| crystal | space group | system | method | remark | result | measured |
|---|---|---|---|---|---|---|
| Bi2Te3 | R3m | sheet, 1 layer | r2SCAN+D3(BJ) | doubtful | hole effective mass (harmonic mean over directions) 0.503 m_0 | - |
| LaZnNiGe₂ | I4̄m2 | Zn-site Au (Au_Zn), 1 of 5 replaced | hybrid DFT (HSE06) | - | energy of substitution 0.14 eV | - |
| Ca₂Au₂Al | C2/c | (100) facet, 9.8 Å slab | DFT (r2SCAN) | doubtful | vacuum work function 2.79 eV | - |
| Mg₃ZnO₄ | C2/m | neutral Mg vacancy (V_Mg) (site 3 of 3), 32 atoms/cell | DFT (r2SCAN) | doubtful | net magnetic moment of the simulation cell (spin only) 0.000 μ_B | - |
| Pd₈Au₂Te | C2/m | (110) facet, 11.6 Å slab | optB88-vdW | - | N(E) within ~0.2 eV of EF 0.923 states/eV per atom | - |
| M-GdNbO₄ | - | - | hybrid DFT (HSE06) | - | largest local spin magnetic moment μ_spin 6.940 μ_B | - |
| RbK₄CuSb₂ | R3̄m | neutral Rb vacancy (V_Rb), 32 atoms/cell | DFT (r2SCAN) | - | net magnetic moment of the simulation cell (spin only) 1 μ_B; largest local spin magnetic moment μ_spin 0.040 μ_B | - |
| Ni2V2O7 | C2/c | - | DFT (r2SCAN) | not the ground state | cell volume per atom 13.0 Å³ per atom | Ni2V2O7 (P21/c): volume = 11.33 Å³/atom (diffraction) |
| Ag₆TeO₈ | R3̄ | neutral Ag interstitial (Agᵢ), 30 atoms/cell | mBEEF | - | N(E) within ~0.4 eV of EF 0.326 states/eV per atom | - |
| wolframite-type ScNbO₄ | - | - | DFT (r2SCAN) | - | cell length a 4.828 Å; unit cell dimension b 5.694 Å; lattice constant c 5.101 Å | - |
| Al₅Ga₃P₄As₄ | P1 | - | DFT (r2SCAN) | - | cell volume per atom 17.4 Å³ per atom | - |
| SnSi3CGe3 | Amm2 | (010) surface, 12.3 Å film | DFT-PBEsol | - | vacuum work function 4.68 eV | - |
| anticotunnite Mg₂Si | - | (001) facet, 8.0 Å slab | DFT (r2SCAN) | - | specific surface energy 0.78 J/m2 | - |
| AgPd5Al9 | R3 | - | DFT-PBEsol | - | cell volume per atom 16.0 Å³ per atom | - |
| ZrGeO₄ | I4₁/a | (101) facet, 8.8 Å slab | hybrid DFT (HSE06) | - | ionisation energy 7.16 eV | - |
| LiPF₆ | Fm3̄m | (110) facet, 12.9 Å slab | hybrid DFT (HSE06) | - | ionisation energy 10.93 eV | - |
| La₂PTe | R3̄m | neutral H interstitial defect (Hᵢ), 28 atoms/cell | DFT (r2SCAN) | - | max. displacement of host atoms 0.135 Å | - |
| NbRh₂Zn | I4/mmm | (100) facet, 6.1 Å slab | DFT-PBEsol | - | vacuum work function 4.58 eV | - |
| Fr₃As | P6₃/mmc | neutral As interstitial (Asᵢ), As-rich limit, 24-atom supercell | DFT-PBEsol | - | E_f 1.22 eV | - |
| alpha′-Ag₃In | Pm3̄m | (111) facet, 7.2 Å slab | sX-LDA | doubtful: the k-mesh, or the interpolation on it, may be too coarse | N(E) within ~0.2 eV of EF 0.417 states/eV per atom | - |
| AuCu₂Zn | I4/mmm | Au-site Ga (Ga_Au), 1 of 8 replaced | r2SCAN+D3(BJ)-ATM | - | N(E) within ~0.4 eV of EF 0.281 states/eV per atom | - |
| La₂Pt₄AlGe₃ | P4̄m2 | neutral antisite Pt on the Ge sublattice (Pt_Ge) (4-fold site), 30-site supercell, all Δμ = 0 relative to the elemental phases | r2SCAN+SOC | doubtful: it includes the strain energy of another functional's geometry | E_f 0.90 eV | - |
| CuInS2 | - | (010) film, about 8 Å thick (on the ordered crystal's own axes), with Te for the outermost S | hybrid DFT (HSE06) | - | ionisation energy 5.84 eV | - |
| LaIr₂Al₃ | Cmcm | neutral antisite La on the Ir sublattice (La_Ir), 24 atoms/cell | hybrid DFT (HSE06) | - | N(E) within ~0.4 eV of EF 0.331 states/eV per atom | - |